| Crystal | Space group | experiment | Functional | Result |
|---|---|---|---|---|
| Mg3Zn3GeO8 | C2/m | - | r²SCAN | average ε∞ 3.575; static refractive index n(0) averaged over directions 1.891 |
| anatase TiO2 | - | TiO2 (I41/amd): thermal conductivity = 13.9 W/(m K) (film, 345 nm, in the basal plane, 295 K, beam-offset time-domain thermoreflectance); TiO2 (anatase, I41/amd): thermal conductivity = 5.7 W/(m K) (300 nm polycrystalline sputtered film, through-thickness, electrical conductivity below 3 S/m, pulsed light heating thermoreflectance) | r²SCAN | average lattice thermal conductivity at room temperature 12.23 W/mK; κ_lat ⊥ c at room temperature 14.08 W/mK; orientation-averaged phonon thermal conductivity at room temperature for isotopically pure material 12.28 W/mK |
| KAlS3 | Cmc21 | - | LDA | electron band mass 0.30 m_e |
| BaAuGaSn2 | I4mm | - | r²SCAN | phonon-limited in-plane resistivity ρab at room temperature 16.12 uOhm cm; c-axis electron-phonon resistivity at room temperature 38.20 uOhm cm; total EPC strength λ 0.431; mean free path le of conduction electrons at room temperature 9.455 nm |